{"compound": "triclinic Ag2GaBSeS3", "space_group": "P1, No. 1", "method": "r2SCAN+D3(BJ)", "cell volume per atom [Å³ per atom]": 19.1}
{"compound": "tetragonal NbTi3Ge2", "space_group": "I4mm, No. 107", "method": "r2SCAN+D3(BJ)-ATM", "cell volume per atom [Å³ per atom]": 16.1}
{"compound": "tetragonal MgIn2SnN4", "space_group": "I-42m, No. 121", "method": "DFT-PBEsol", "cell volume per atom [Å³ per atom]": 14.7}
{"compound": "monoclinic SrZn2InSi", "space_group": "C2, No. 5", "method": "DFT-PBEsol", "cell volume per atom [Å³ per atom]": 20.7}
{"compound": "PtSi", "space_group": "Cmcm", "method": "PET-MAD-S 1.6 (machine-learned potential)", "cell volume per atom [Å³ per atom]": 16.3, "measured": "PtSi (Pnma): volume 14.79 Å³/atom (diffraction)"}
{"compound": "Rb2LiIrI6", "space_group": "P-3m1", "system": "at 1 GPa", "method": "DFT-r2SCAN", "cell volume per atom [Å³ per atom]": 36.2}
{"compound": "LiIO3", "space_group": "P63", "system": "at 5 GPa", "method": "AM05", "cell volume per atom [Å³ per atom]": 11.8, "measured": "LiIO3 (P63) at ambient pressure: volume 13.44 Å³/atom (diffraction)"}
{"compound": "monoclinic In3AlP3Sb", "space_group": "Cm, No. 8", "method": "SevenNet-l3i5 (machine-learned potential)", "cell volume per atom [Å³ per atom]": 27.1}
{"compound": "BaAlGaSe4", "space_group": "Ama2", "method": "DFT-PBEsol", "cell volume per atom [Å³ per atom]": 28.0}
{"compound": "tetragonal La2NiP2", "space_group": "I4/mmm, No. 139", "method": "CHGNet 0.3.0 (machine-learned potential)", "cell volume per atom [Å³ per atom]": 24.9}
{"compound": "hexagonal HfMoN2", "space_group": "P-6, No. 174", "method": "r2SCAN-L", "cell volume per atom [Å³ per atom]": 11.6}
{"compound": "K6OTe2", "space_group": "P-3m1", "method": "PET-OMat-S (machine-learned potential)", "cell volume per atom [Å³ per atom]": 33.8}
{"compound": "K2TeBr4", "space_group": "I4/mmm", "method": "DFT-r2SCAN", "cell volume per atom [Å³ per atom]": 36.2}
{"compound": "hexagonal ScAuGe", "space_group": "P6_3mc, No. 186", "system": "+1% uniaxial deformation along [11-20]", "method": "MS-PBEl", "cell volume per atom [Å³ per atom]": 18.7, "measured": "unstrained ScAuGe (P63mc): volume 18.34 Å³/atom (diffraction)"}
{"compound": "tetragonal AgZnVO4", "space_group": "I-4, No. 82", "system": "biaxial ε_∥ = -0.8%, (100) plane", "method": "SevenNet-0 (machine-learned potential)", "cell volume per atom [Å³ per atom]": 16.0}
{"compound": "orthorhombic TiMo2Al", "space_group": "Ama2, No. 40", "method": "DFT-PBEsol", "cell volume per atom [Å³ per atom]": 15.1}
{"compound": "CuSi2P3", "space_group": "Cm", "method": "optB86b-vdW", "cell volume per atom [Å³ per atom]": 18.0}
{"compound": "ZnCuSi", "space_group": "F-43m", "method": "DFT (LDA)", "cell volume per atom [Å³ per atom]": 14.4}
{"compound": "tetragonal TaTiSi", "space_group": "I4/mmm, No. 139", "method": "OFR2", "cell volume per atom [Å³ per atom]": 15.4}
{"compound": "rhombohedral Mn3Ag3O4", "space_group": "R-3m, No. 166", "method": "DFT-HSE06", "remark": "not the ground state", "cell volume per atom [Å³ per atom]": 18.0}
{"compound": "SrSnSeO6", "space_group": "P312", "method": "r2SCAN+D3(BJ)", "cell volume per atom [Å³ per atom]": 13.5}
{"compound": "FeNi2Te4", "space_group": "C2/m", "system": "at 7.5 GPa", "method": "PET-OMat-S (machine-learned potential)", "cell volume per atom [Å³ per atom]": 18.6}
{"compound": "orthorhombic MgCdZr2Zn2", "space_group": "Imma, No. 74", "method": "DFT-r2SCAN", "cell volume per atom [Å³ per atom]": 19.3}
{"compound": "monoclinic LuScAu2O6", "space_group": "P2/m, No. 10", "system": "biaxial ε_∥ = +3%, (100) plane", "method": "PET-MAD-S 1.6 (machine-learned potential)", "cell volume per atom [Å³ per atom]": 14.1}
{"compound": "antiperovskite Sr3SnO", "system": "-1.6% uniaxial deformation along [001]", "method": "PBEsol+D3", "cell volume per atom [Å³ per atom]": 25.7}
{"compound": "tetragonal Mg2ScAg", "space_group": "P4/mmm, No. 123", "method": "DFT-PBEsol", "cell volume per atom [Å³ per atom]": 20.2}
{"compound": "Cs2SrMnI4Br2", "space_group": "I4/mmm", "method": "DFT-HSE06", "cell volume per atom [Å³ per atom]": 43.1}
{"compound": "orthorhombic BaGa2Te4", "space_group": "Cccm, No. 66", "method": "DFT (LDA)", "cell volume per atom [Å³ per atom]": 32.7}
{"compound": "hexagonal Sr2FeAuP2", "space_group": "P-6m2, No. 187", "method": "DFT-r2SCAN", "remark": "not the ground state; doubtful", "cell volume per atom [Å³ per atom]": 22.6}
{"compound": "tetragonal AuGaS2", "space_group": "I-42d, No. 122", "method": "MACE-MPA-0 (machine-learned potential)", "cell volume per atom [Å³ per atom]": 21.8}
{"compound": "Rb2Mg3GeP4", "space_group": "C222", "method": "DFT-PBEsol", "cell volume per atom [Å³ per atom]": 25.0}
{"compound": "Sc4Se3SCl4", "space_group": "Fmm2", "system": "-2% biaxial strain in the (001) plane", "method": "r2SCAN+D3(BJ)", "cell volume per atom [Å³ per atom]": 23.5}